Computed values

With DFT (PBE), we obtain for Hf2Ni2Sn in P4/mbm an E_f of -0.57 eV atom⁻¹.

Calculations on Mo3N2Ti in Imm2 with r2SCAN+rVV10 (remark: doubtful: it includes the strain energy of another functional's geometry) yield an E_f of -0.73 eV atom⁻¹.

With DFT (PBEsol), we obtain for ordered Al0.25Ga0.75N in Cm an E_f of -0.85 eV atom⁻¹.

Calculations on BiLaO6Sc2 in Pmm2 with MACE-MPA-0 (machine-learned potential) yield an E_f of -3.04 eV atom⁻¹.

With WC, we obtain for ZrCo6Si6 in P6/mmm an E_f of -0.66 eV atom⁻¹.

Experiment gives PtSi (Pnma) a formation enthalpy of -120 kJ/mol, or -0.62 eV/atom (298.15 K). Calculations on orthorhombic PtSi in Pnma with DFT (PBEsol) (remark: doubtful: it includes the strain energy of another functional's geometry) yield an E_f of -0.71 eV atom⁻¹.

With MACE-MPA-0 (machine-learned potential), we obtain for ordered Hf0.5Ti0.5N in P-3m1 an E_f of -1.47 eV atom⁻¹.

With DFT (r2SCAN), we obtain for I3PbTl in Cmcm an E_f of -0.91 eV atom⁻¹.